DFT results

Crystal	Space group	Case	Method	Volume [Å³/atom]	measured
NaSrBi	P-62m	-	HSEsol	33	-
tetragonal La2CuTiO6	P4/mmm, #123	-	r2SCAN+U	12	-
trigonal Cs2IrF6	P-3m1, #164	-	PBE	20	volume = 18.78 Å³/atom (296 K, diffraction)
Cs2Ag2ZrS4	C222	-	HSEsol	28	-
cubic Hf2TcRh	Fm-3m, #225	-	r2SCAN	17	-
monoclinic Ga2B3P5O20	C2, #5	-	r2SCAN	12	-
tetragonal GdOs2Si2	I4/mmm, #139	-	PBE	17	-
orthorhombic YbPtGa2	Cmcm, #63	-	PBE	19	-
orthorhombic Sc2NiAs	Pnma, #62	-	r2SCAN	18	-
Pd4Al3Si	R3	-	r2SCAN	14	-
Zr3N4	Pnma	-	r2SCAN	12	Zr3N4 (I-43d): volume = 10.94 Å³/atom (diffraction)
orthorhombic Pr2NCl3	Ibam, #72	-	PBE	25	-
Hf2Zr3PbSb3	Cmcm	-	r2SCAN+rVV10	22	-
orthorhombic CsAuTe	Pnma, #62	-	r2SCAN	42	CsAuTe (Pmma): volume = 39.55 Å³/atom (diffraction)
tetragonal UGeS	P4/nmm, #129	-	r2SCAN	21	volume = 20.11 Å³/atom (diffraction)
tetragonal Ba2ScHO3	I4mm, #107	-	r2SCAN+rVV10	17	-
Mn2F5	P-1	-	r2SCAN+U	13	-
monoclinic RbCuCl4	C2/c, #15	-	r2SCAN+rVV10	26	-
La2NiSb2	P63/mmc	-	r2SCAN	28	-
orthorhombic Ba2ZrTiO6	Amm2, #38	-	r2SCANh	14	-
triclinic C4H8PO4N3	P1, #1	-	r2SCAN+D4	9	volume = 9.61 Å³/atom (293 K, diffraction)
monoclinic CrVO4	Cc, #9	-	r2SCAN+rVV10	10	CrVO4 (Cmcm): volume = 11.38 Å³/atom (diffraction)
tetragonal LiCuAs	P4/nmm, #129	non-spin-polarized	r2SCAN+rVV10	15	-
orthorhombic Na2NiVF7	Imma, #74	-	r2SCAN	12	-